First-principles data

Formula  Symmetry  Theory  Result  experiment
TlGa2Cl8  C2/m, monoclinic  r2SCAN+rVV10  magnetic moment 0.00 μB/atom  -
Ba2TeBr2  P-3m1  r2SCAN+rVV10  Ba 5p electron count per atom (filled states) 6.0; Ba 5p-band center vs. VBM (occupied states) -12.23 eV; Te 5s electron count per atom (filled states) 1.9; Te 5s-band center vs. VBM (occupied states) -8.76 eV; Te 5p electron count per atom (filled states) 5.4; Te 5p-band center vs. VBM (occupied states) -0.32 eV  -
K5AuSb2  R-3m  r2SCAN+rVV10  effective mass of conduction electrons within the a–b plane 0.81 m_e; electron mass parallel to the c-axis 0.76 m_e  -
LiSrSeCl  R-3m, rhombohedral  r2SCAN+rVV10 shifted to the HSE06 gap  n∞ 1.94; high-frequency dielectric constant 3.76; index of refraction at 589 nm 2.00; static electronic birefringence 0.026; refractive-index anisotropy at 589 nm 0.031; Abbe coefficient 22  -
TiTa5C6  C2/m, monoclinic  DFT (r2SCAN)  ρλ product along the least favorable axis 9.04 ×10⁻¹⁶ Ω m²  -
Zr3Al  Pm-3n, cubic  DFT (r2SCAN)  atomic volume 21.3 A^3/atom  Zr3Al (Pm-3m): volume = 21.18 Å³/atom (diffraction)
C10H8Br2CdN2  C2/c, monoclinic  r2SCAN+rVV10  EFG tensor eigenvalue Vzz for Br -14.4 ×10²¹ V/m²; ηQ(Br) 0.66; magnitude of the Br quadrupole coupling constant 107 MHz; position of the highest-frequency peak in the bromine NQR spectrum 57.3 MHz  -
Mn3Ni4Sn  R-3m, rhombohedral  DFT (r2SCAN)  highest spin moment in any atom-centred sphere 3.76 μB  -